DFT results

Ba3P4 in Fdd2 by hybrid DFT (HSE06) -> computed lowest direct bandgap 1.09 eV
In3 N3 Zr4 in R3̄m, species: H2 O2 by DFT (r2SCAN) -> energy released on H₂ uptake 0.56 eV per molecule, H₂ mass uptake (step 1) 0.27 %, energy released on O₂ uptake 9.89 eV per molecule, O₂ mass uptake (step 1) 4.3 %
ordered Sn₀.₅Ge₀.₅S₂ in C2/m, (001) face by r²SCAN+rVV10 -> ionization potential (semilocal DFT) 6.65 eV, electron affinity Eea calculated with a semilocal XC functional 5.31 eV
Ga4 V1 in Im3̄m by DFT (r2SCAN) -> net spin moment 0.17 μ_B/atom
zircon-type ScAsO4 in I41/amd by GW (G0W0@r²SCAN) -> computed bandgap energy 6.88 eV
Na3BaLaO4 in P21/m by DFT (r2SCAN) -> cell volume per atom 17.2 Å3/atom
Cl7 Cs3 I2 Sc2 in C2/c by r²SCAN+rVV10 -> EST (hole) 0.79 eV, depth of the in-gap state of the self-trapped hole 1.92 eV
β-Ga2O3 in C2/m, (100) surface, against: GaAs by r²SCAN+rVV10 -> ionization potential (same functional as the slab calculation) 7.31 eV, electron affinity χ at the slab's level of theory 4.27 eV; vs experiment: electron affinity = 4 eV (single crystal, (100) face, photoemission spectroscopy)
Si: silicon with 3 C, 1 O and 1 H added, in charge state −1, structure 0299fc by DFT (r2SCAN) -> energy relative to the starting structure -2.06 eV
NaCl-type thorium monocarbide by r²SCAN+rVV10 -> calculated density 10.60 g/cm³, energy relative to the most stable decomposition products -5 meV atom⁻¹, cohesion energy 7.50 eV per atom, N(EF) 0.41 per eV per atom; vs experiment: density = 10.65 g/cm³ (fcc), cohesive energy = 1435 kJ/mol (heats of formation)
Al1 Ca1 Pt1 Si2 in I4mm, (110) face by DFT (r2SCAN) -> γ_surf 1.12 J/m^2
wurtz-stannite Li₂CdGeS₄ by DFT (r2SCAN) -> calculated density 3.18 g/cm³, energy relative to the most stable decomposition products -11 meV atom⁻¹, cohesion energy 3.49 eV per atom